{"compound": "MoRu6Si6", "space_group": "P6/mmm", "method": "DFT-PBE", "volume [Å³ per atom]": 14.3}
{"compound": "rutile niobium dioxide", "method": "DFT-PBEsol", "volume [Å³ per atom]": 11.7, "lab value": "NbO2 (I41/a): volume 11.68 Å³/atom (diffraction)"}
{"compound": "cubic aluminium fluoride", "system": "+3% axial strain in the [001] direction", "method": "DFT-PBEsol", "density [g/cm³]": 2.901, "mean distance to the nearest neighbour [Å]": 1.813, "shortest distance from F to its first shell of neighbours [Å]": 1.798, "longest distance from F to its first shell of neighbours [Å]": 1.858, "mean transverse strain [%]": -0.319, "lab value": "unstrained AlF3 (R-3c): density 3.07 g/cm³ (288 to 298 K)"}
{"compound": "Ti2YLaO6", "space_group": "P4/mmm", "system": "in the LaYSc2O6 lattice", "method": "DFT-r2SCAN", "density of states within about 0.2 eV of the Fermi level [states/eV per atom]": 0.482}
{"compound": "Pb2NaCsBr6", "space_group": "P4/mmm", "system": "under an applied pressure of 1 GPa", "method": "DFT-PBEsol", "change in volume [%]": -4.253}
{"compound": "Mg2Pb", "space_group": "Fm-3m", "system": "-1.5% uniaxial strain along [001]", "method": "DFT-PBEsol", "volume [Å³ per atom]": 26.4, "lab value": "unstrained Mg2Pb (Fm-3m): volume 26.62 Å³/atom (diffraction)"}
{"compound": "GaIn2P3", "space_group": "Imm2", "method": "DFT-r2SCAN", "calculated smallest direct gap [eV]": 1.276}
{"compound": "YGaAl2N4", "space_group": "Cm", "method": "DFT (LDA)", "volume [Å³ per atom]": 12.2}